A neutral vacancy on the Al sublattice (V$_\text{Al}$) (site 2 of 3) in GaAl$_3$O$_6$ in R3, no. 146 (40-atom cell, μ$_i$ = μ$_i$(pure element)) was studied in SevenNet-0 (machine-learned potential), where its defect formation energy equals 11.4 eV.
The (110) surface of Zr2CN in P4/mmm (11.6 Å film) was studied in GGA-PBE, where its work function equals 2.9 eV.
PbSiGe2 in Cm was studied in PET-OMAD-S (machine-learned potential), where its volume equals 26 Å³/atom.
Within SevenNet-l3i5 (machine-learned potential), NaLiNb$_4$O$_{10}$ in C2/m, no. 12 (remark: doubtful: the cell and its end members may not have kept one structure) is found to have an energy of mixing from NaNb2O5 and LiNb2O5 in the Cmmm structure of -1.189 meV/atom.
Within GGA-PBEsol, the (110) surface plane of ScYN$_2$ in P4/mmm, no. 123 (9.4 Å thick film) is found to have an ionization energy of 3.2 eV.
An atomically thin sheet of HfSSe in P2$_1$/m, no. 11 (3 monolayers) was studied in SevenNet-0+D3(BJ) (machine-learned potential), where its cleavage energy equals 0.4 J/m2.
Within PET-OMat-S+D3(BJ) (machine-learned potential), Zr$_3$Ge$_3$N$_8$ in C2, no. 5 is found to have a volume of 13 Å³/atom.
Neutral antisite In on the Al sublattice (In$_\text{Al}$) (site 3 of 3) in InAl$_3$As$_4$ in R3m, no. 160 (32-atom cell, μ$_i$ = μ$_i$(pure element)) was studied in LDA (remark: doubtful: it includes the strain energy of another functional's geometry), where its defect formation energy equals 0.3 eV.
Within GGA-PBEsol, Pb substituting for Li (6-fold site) in Li3N in P6/mmm (1 in 24) is found to have a computed widest gap near the Fermi level of 0.653 eV and a computed gap between filled and empty levels of 0.000 eV. Experiment gives undoped Li3N (P6/mmm) a band gap of 2.2 eV (300 K).
Within AM05, orthorhombic perovskite barium plumbate is found to have a volume of 16 Å³/atom. Experimentally, BaPbO3 (Imma) has a volume of 15.44 Å³/atom (diffraction).
Within MACE-MPA-0 (machine-learned potential), Au$_2$O$_3$ (digold trioxide) in Fdd2, no. 43 is found to have a volume of 14 Å³/atom. Measurements on it find a volume of 12.95 Å³/atom (diffraction).
Neutral antisite Si on the P sublattice (Si$_\text{P}$) (site 1 of 3) in a sheet of SiP (silicon phosphide) (36 atoms/cell) was studied in HSE06@PBE (remark: doubtful), where its computed widest gap near the Fermi level equals 1.339 eV.
Within revPBE, the (10-10) surface of w-BN in P63mc (11.1 Å film) is found to have an electron affinity of 2.6 eV. As measured, BN (cubic, F-43m) has an electron affinity of -0.3 eV.
The (110) surface plane of VNiSi in F$\bar{4}$3m, no. 216 (3.9 Å thick film) was studied in r²SCAN, where its net moment equals 0.3 μB/atom.
Within PET-OMat-S (machine-learned potential), the (110) surface of TiPdSi in F-43m (6.2 Å film) is found to have a surface energy of 1.9 J/m2.
TaNbCN in Cm was studied in r²SCAN, where its density of states within about 0.2 eV of the Fermi level equals 0.512 states/eV per atom and its mean Fermi velocity equals 3.453 10⁵ m/s.
Within r²SCAN, Mg$_2$CdPI$_2$Cl in P4/mmm, no. 123 (remark: doubtful) is found to have a density of states within about 0.4 eV of the Fermi level of 0.066 states/eV per atom.
CdHgZn$_2$S$_4$ in P3m1, no. 156 was studied in HSE, where its computed widest gap near the Fermi level equals 1.825 eV and its computed gap between filled and empty levels equals 1.825 eV.
Within GGA-PBEsol, the (100) surface plane of Na$_5$Cl$_3$Br$_2$ in C2/m, no. 12 (13.6 Å thick film) is found to have a computed smallest direct gap of 4.430 eV.
The (10$\bar{1}$0) surface plane of low quartz (silicon dioxide) (11.4 Å thick film) was studied in GGA-PBEsol (remark: doubtful: the cell's symmetry or starting geometry may have kept it from a lower structure), where its ionization energy equals 7.4 eV. Measurements on SiO2 (amorphous) find an ionisation energy of 9.4 eV.
The (11-20) surface of BaCu2Ga in R-3m (8.7 Å film) was studied in r2SCAN+D3(BJ) (remark: doubtful: it includes the strain energy of another functional's geometry), where its surface energy equals 1.0 J/m2.
Within LDA, a Si dopant on a Ga site (Si$_\text{Ga}$) in InGaZnO$_4$ (IGZO) in R3m, no. 160 (on 1 of 4 sublattice sites) is found to have a substitution energy of -1.1 eV.
An As dopant on a S site (As$_\text{S}$) (site 1 of 3) in HfZrS$_3$Se in P3m1, no. 156 (on 1 of 12 sublattice sites) was studied in HSE, where its computed widest gap near the Fermi level equals 0.473 eV and its computed gap between filled and empty levels equals 0.000 eV.
Within GGA-PBE, the (11$\bar{2}$0) surface plane of Cs$_2$O (cesium monoxide) in R$\bar{3}$m, no. 166 (10.7 Å thick film) is found to have an ionization energy of 2.1 eV.
Within PBE0, a Te dopant on an I site (Te$_\text{I}$) (11-fold site) in Fe2P-type barium iodide (8.33% Te-doped) is found to have a computed gap between filled and empty levels of 2.151 eV, a net spin moment of the cell of 1 μB and a largest spin moment on one atom of 0.454 μB.
Within PET-OMAD-S (machine-learned potential), neutral antisite Mo on the Al sublattice (Mo$_\text{Al}$) (next to 10 Al and 2 Mo) in MoAl$_5$ in R$\bar{3}$c, no. 167 (48-atom supercell, Al-rich conditions) is found to have a defect formation energy of 2.0 eV.
Within optB88-vdW, α-tantalum metal is found to have a volume of 18 Å³/atom. Experimentally, it has a volume of 18.06 Å³/atom (diffraction).
Sc3AlN4 in Pm-3m was studied in GGA-PBE (remark: doubtful: it includes the strain energy of another functional's geometry), where its energy of mixing from ScN and AlN in the Fm-3m structure equals 123.0 meV/atom.
Within GGA-PBE, RuIrCo in Imm2 is found to have a net moment of 0.3 μB/atom.
Within HSE06@PBE, a neutral vacancy on the Se sublattice (V$_\text{Se}$) in Cd$_4$S$_3$Se in Pmm2, no. 25 (32 atoms/cell) is found to have a computed widest gap near the Fermi level of 1.861 eV and a computed gap between filled and empty levels of 1.861 eV.
Within optB88-vdW, the (001) surface of rock-salt InN in Fm-3m (18.6 Å film) is found to have a surface energy of 1.0 J/m2.
CdZnSnGeO$_6$ in R3, no. 146 was studied in GGA-PBE, where its density equals 6.088 g/cm³, its mean distance to the nearest neighbour equals 1.953 Å, its lattice constant a equals 5.317 Å, its lattice constant c equals 15.54 Å, its mean distance from Sn to its 6 nearest neighbours equals 2.097 Å and its mean distance from Ge to its 6 nearest neighbours equals 1.953 Å.